According to AM05, ordered Cd<sub>0.4</sub>Mg<sub>0.6</sub>S<sub>0.4</sub>Te<sub>0.6</sub> (space group #160) (remark: without LO-TO splitting) has a highest-frequency Γ mode without LO–TO splitting of 309 1/cm. According to DFT (r2SCAN), Ge<sub>3</sub>C (space group #12) has a calculated band gap of 0.0 eV. At the DFT (r2SCAN) level, CdB<sub>2</sub> (space group #191) shows a V/N of 11 A^3/atom. At the DFT-PBEsol level, Ru3Al5 (space group Pmm2) (remark: without LO-TO splitting) shows a highest-frequency Γ mode without LO–TO splitting of 431 1/cm. At the PET-MAD-S 1.6 (machine-learned potential) level, Mg3Hg2Se5 (space group I-4m2) shows a V/N of 28 A^3/atom. At the DFT-PBEsol level, ZnHgMgS<sub>3</sub> (space group #8) (remark: doubtful) shows an ε<sub>s</sub> of 11. At the PBEsol+DMFT level, Mo<sub>3</sub>Nb<sub>2</sub> (space group #166) shows a maximum PM-phase persistent d-shell moment of 0.007 Bohr magnetons, a maximum equal-time d-shell moment of 1.756 Bohr magnetons and a quasi-particle mass in units of the bare band mass of 1.092. According to r2SCAN+D3(BJ)-ATM, SOI<sub>2</sub> (space group #11) has a formation energy per atom of -0.5 eV atom⁻¹. According to hybrid DFT (HSE06), In<sub>4</sub>YN<sub>5</sub> (space group #119) has a calculated band gap of 0.9 eV. According to DFT-PBEsol, Y2O2Te (space group I4/mmm) (-0.8% biaxial strain in the (110) plane) has a calculated lowest direct bandgap of 2.197 eV. According to MACE-MPA-0 (machine-learned potential), CuLi<sub>5</sub>O<sub>4</sub> (space group #12) (ε<sub>biax</sub> = -1% in the (100) plane) has a frequency of the lowest Γ-point optical mode (negative values denote imaginary frequencies) of 242.3 1/cm. According to DFT (r2SCAN), Ga<sub>4</sub>Re<sub>3</sub>MnSi<sub>4</sub> (space group #107) (uniaxial [110] strain of -1.5%) (remark: without LO-TO splitting) has a highest-frequency Γ mode without LO–TO splitting of 452 1/cm. At the r2SCAN+D3(BJ) level, ordered Mg<sub>0.2</sub>Cd<sub>0.4</sub>Zn<sub>0.4</sub>Se (space group #160) shows a calculated lowest direct bandgap of 1.502 eV. According to DFT-PBEsol, CuBa<sub>2</sub>O<sub>2</sub>F<sub>2</sub> (space group #139) has an average DOS within approximately ±0.2 eV of the Fermi level of 0.105 states/eV per atom. According to DFT (r2SCAN), Al<sub>2</sub>NP (space group #156) has a formation energy per atom of -0.8 eV atom⁻¹. According to DFT-PBEsol, Sm<sub>2</sub>O<sub>2</sub>S (space group #164) has an a-axis lattice constant of 3.844 Å, a c-axis lattice parameter of 6.610 Å, a density of 7.160 g/cm^3 and an average nearest-neighbour interatomic distance of 2.417 Å. Experimentally, it has a = 3.893 Å (powder XRD) and a density of 6.9 g/cm³ (hexagonal).